First-principles data

DFT (r2SCAN) gives Al2CLaMn2 (space group P4/mmm) (remark: doubtful: the run may have ended in a false, metastable or unconverged electronic or spin state) a unit-cell edge length a of 3.945 angstrom, a lattice parameter c of 5.930 angstrom, a density ρ of 5.663 g/cm3, an avg. NN distance r_NN of 2.317 angstrom and an avg. distance from Al to its 4 NNs of 2.509 angstrom. DFT-PBEsol gives FrO4Rb2Ta (space group I-42m) ((001) in-plane biaxial strain of +2%) a strain energy of 2.493 meV/atom and an average in-plane stress (tensile positive) of 0.878 GPa. MS1 predicts that MoSi2-type PdTi2 (space group I4/mmm) has a V/N of 16 A^3/atom. As measured, it has a volume of 16.00 Å³/atom (diffraction). WC gives CoZn3 (space group I4/mmm) (at the lattice parameters of CoPt3) an electronic density of states near the Fermi level (within about 0.2 eV) of 0.775 states/eV per atom, an average Fermi velocity of 3.213 10⁵ m/s, a spin polarization P close to the Fermi level of -48.59 % and a largest atomic spin magnetic moment of 0.947 μB.